Computed values

Ge5SSe3Te in R3m, at 3 GPa | MACE-MPA-0 (machine-learned potential) (remark: doubtful: this method may have relaxed the cell to another structure than the given one; without LO-TO splitting) | maximum zone-center phonon frequency (no LO-TO splitting): 207 cm⁻¹
Sc$_2$AlN$_3$ in C2/m, +0.75% shear strain between [010] and [100] | PET-MAD-S 1.6 (machine-learned potential) (remark: without LO-TO splitting) | maximum zone-center phonon frequency (no LO-TO splitting): 762 cm⁻¹
Sn$_3$TeSe$_5$ in R3 | r2SCAN+rVV10 (remark: without LO-TO splitting) | maximum zone-center phonon frequency (no LO-TO splitting): 241 cm⁻¹
hexagonal diamond Sn | GFN1-xTB (tight binding) (remark: without LO-TO splitting) | maximum zone-center phonon frequency (no LO-TO splitting): 224 cm⁻¹; vs expt.: Sn (β-Sn, I41/amd): highest zone-centre phonon 126.6 cm⁻¹ (Γ5 mode, zero-pressure value of fit to pressure data, Raman spectroscopy)
Cd$_2$Sc$_3$InO$_8$ in R$\bar{3}$m, -1.2% biaxial strain in the (0001) plane | r2SCAN+D3(BJ) (remark: without LO-TO splitting) | maximum zone-center phonon frequency (no LO-TO splitting): 647 cm⁻¹
CsRbH$_2$Te$_2$ in Pm | DFT-r2SCAN (remark: without LO-TO splitting) | maximum zone-center phonon frequency (no LO-TO splitting): 2072 cm⁻¹
InGa$_2$AlO$_6$ in R$\bar{3}$, at 10 GPa | DFT-r2SCAN (remark: without LO-TO splitting) | maximum zone-center phonon frequency (no LO-TO splitting): 748 cm⁻¹
SnMo4S3Se7 in P3m1 | rVV10 (remark: without LO-TO splitting) | maximum zone-center phonon frequency (no LO-TO splitting): 325 cm⁻¹
Zr₂SSeTe₂ in P3m1, -3% biaxial strain in the (0001) plane | r2SCAN+rVV10 (remark: without LO-TO splitting) | maximum zone-center phonon frequency (no LO-TO splitting): 312 cm⁻¹
LaSeF in P6$_3$mc | DFT-r2SCAN (remark: without LO-TO splitting) | maximum zone-center phonon frequency (no LO-TO splitting): 252 cm⁻¹
Hg2Cd4SeTe5 in P3m1, on the lattice of Hg2Zn4SeTe5 | MACE-MPA-0 (machine-learned potential) (remark: without LO-TO splitting) | maximum zone-center phonon frequency (no LO-TO splitting): 198 cm⁻¹
La$_3$Ge in I4/mmm | PET-OMAD-S (machine-learned potential) (remark: without LO-TO splitting) | maximum zone-center phonon frequency (no LO-TO splitting): 111 cm⁻¹
VAgZn$_2$ in P4/mmm | DFT-PBEsol (remark: without LO-TO splitting) | maximum zone-center phonon frequency (no LO-TO splitting): 246 cm⁻¹
HfSSe in P3m1 | HSE06+D3(BJ) (remark: without LO-TO splitting) | maximum zone-center phonon frequency (no LO-TO splitting): 337 cm⁻¹
BaHgSe$_2$ in Amm2, +1% uniaxial strain along [100] | DFT-r2SCAN (remark: without LO-TO splitting) | maximum zone-center phonon frequency (no LO-TO splitting): 237 cm⁻¹
MoSi2-type HfPd$_2$ | DFT-r2SCAN (remark: without LO-TO splitting) | maximum zone-center phonon frequency (no LO-TO splitting): 190 cm⁻¹
CuAgIn$_2$S$_4$ in I$\bar{4}$ | GAM (remark: without LO-TO splitting) | maximum zone-center phonon frequency (no LO-TO splitting): 294 cm⁻¹
PbSnTeSe in P2$_1$/m, +1.2% shear strain between [100] and [010] | DFT-PBEsol (remark: without LO-TO splitting) | maximum zone-center phonon frequency (no LO-TO splitting): 123 cm⁻¹
In$_2$Ga$_2$P$_3$As in R3m | DFT-PBEsol (remark: without LO-TO splitting) | maximum zone-center phonon frequency (no LO-TO splitting): 360 cm⁻¹
CoAl$_3$ in P4/mmm | DFT-PBEsol (remark: without LO-TO splitting) | maximum zone-center phonon frequency (no LO-TO splitting): 318 cm⁻¹
geikielite (MgTiO$_3$) in R$\bar{3}$ | DFT-PBEsol (remark: without LO-TO splitting) | maximum zone-center phonon frequency (no LO-TO splitting): 702 cm⁻¹; vs expt.: highest zone-centre phonon 714 cm⁻¹ (powder, 293 K, Raman spectroscopy)
Hf$_2$CN$_4$ in P$\bar{3}$m1 | SevenNet-0 (machine-learned potential) (remark: without LO-TO splitting) | maximum zone-center phonon frequency (no LO-TO splitting): 2069 cm⁻¹
Sr2AgAuPd2Si4 in C222 | DFT-r2SCAN (remark: without LO-TO splitting) | maximum zone-center phonon frequency (no LO-TO splitting): 351 cm⁻¹
GaAl2As3 in Cmc21 | DFT-PBEsol (remark: without LO-TO splitting) | maximum zone-center phonon frequency (no LO-TO splitting): 366 cm⁻¹
K$_2$Ag$_2$ThS$_4$ in C2/m | DFT-r2SCAN (remark: without LO-TO splitting) | maximum zone-center phonon frequency (no LO-TO splitting): 284 cm⁻¹
CdHg$_2$ZnTe$_4$ in P$\bar{4}$m2, -1% biaxial strain in the (110) plane | GAM (remark: without LO-TO splitting) | maximum zone-center phonon frequency (no LO-TO splitting): 149 cm⁻¹
hafnon (HfSiO$_4$), +1% biaxial strain in the (001) plane | DFT-PBEsol (remark: without LO-TO splitting) | maximum zone-center phonon frequency (no LO-TO splitting): 994 cm⁻¹; vs expt.: unstrained HfSiO4 (I41/amd): highest zone-centre phonon 1022 cm⁻¹ (powder, Raman spectroscopy)
Ga$_3$Al$_2$N$_4$P in R3m | SevenNet-l3i5 (machine-learned potential) (remark: without LO-TO splitting) | maximum zone-center phonon frequency (no LO-TO splitting): 729 cm⁻¹
Sn$_2$TiSiO$_6$ in R3 | r2SCAN+rVV10 (remark: without LO-TO splitting) | maximum zone-center phonon frequency (no LO-TO splitting): 741 cm⁻¹
Pb$_2$MgSnSe$_4$ in P2/m, +2.25% uniaxial strain along [010], other dimensions held | DFT-r2SCAN (remark: without LO-TO splitting) | maximum zone-center phonon frequency (no LO-TO splitting): 172 cm⁻¹
TiTaC in I4$_1$md | DFT-PBEsol (remark: without LO-TO splitting) | maximum zone-center phonon frequency (no LO-TO splitting): 734 cm⁻¹
Ga5Al2As4Sb3 in R3m, -0.5% biaxial strain in the (10-10) plane | SevenNet-0 (machine-learned potential) (remark: without LO-TO splitting) | maximum zone-center phonon frequency (no LO-TO splitting): 327 cm⁻¹